Computed values

## Al1 In1 O7 Si2 in C2
r2SCAN+D4 results
mean atomic volume: 11 Å³ per atom

## Ce1 I1 N1 in P4/nmm
B3PW91 results
calculated minimum direct energy gap: 2.557 eV

## La2TeSeCl2 in Pmm2
DFT (LDA) results
mean atomic volume: 33 Å³ per atom

## GaAl3N4 in P-43m, -0.75% biaxial strain in the (001) plane
DFT-PBEsol results
calculated electronic band gap: 3.3 eV
experiment: Al0.75Ga0.25N (alloy, wurtzite, P63mc): band gap 5.25 eV (film, 300 K, deep-UV photoluminescence)

## WC-type TaC in P6̄m2
PET-OMat-S (machine-learned potential) results
remark: without LO-TO splitting
highest-frequency Γ mode without LO–TO splitting: 492 1/cm

## monoclinic HfO2 in P21/c, at 4 GPa
DFT-PBEsol results
Debye temperature (elastic): 477.0 K
experiment: HfO2 (P21/c) at ambient pressure: Debye temperature 484 K (polycrystal, from elastic constants, from sonic-resonance elastic moduli)

## ordered In₀.₅AlGa₀.₅O₃ in Cm
SevenNet-0 (machine-learned potential) results
Hill shear modulus: 57.53 GPa
modulus of elasticity (Hill average): 152.8 GPa
highest phonon frequency at q = 0 for the cell used in the calculation: 726.3 1/cm
mixing energy relative to InAl₃O₆ and InGa₃O₆ in the Cm structure: 7.402 meV atom⁻¹
Hill-averaged Poisson ratio: 0.328
polycrystalline longitudinal elastic wave velocity v_l: 6.721 km s⁻¹

## Cl5 Fr2 O1 W1 in I4mm, +3% equibiaxial strain in (001), other strain components zero
HSE12 results
remark: doubtful: the average over energy may be far from the value at the Fermi level itself, and can even change the other way
average DOS within approximately ±0.2 eV of the Fermi level: 0.528 states/eV per atom

## Ti4 Zn3 in P6/mmm
DFT-r2SCAN results
mass per unit volume: 5.985 g/cm^3
average nearest-neighbor distance: 2.545 Å
unit-cell parameter a: 5.009 Å
unit-cell parameter c: 4.948 Å
Zn-site bond length averaged over the 12 nearest neighbours: 2.736 Å

## F1 Ru1 Te1 in P3m1
r2SCAN+rVV10 results
remark: without LO-TO splitting
highest-frequency Γ mode without LO–TO splitting: 317 1/cm

## Br5 Ga1 Rb4 in I4
DFT-PBEsol results
C13: 4.49 GPa
C33: 30.75 GPa
C44: 3.57 GPa
Hill-averaged Poisson ratio: 0.294
polycrystalline longitudinal elastic wave velocity v_l: 2.530 km s⁻¹
polycrystalline transverse sound velocity: 1.366 km s⁻¹

## ordered W₀.₅Mo₀.₅SSe in P6̄m2
rVV10 results
lowest optical-branch frequency at the BZ center (negative for an imaginary mode): 23.77 1/cm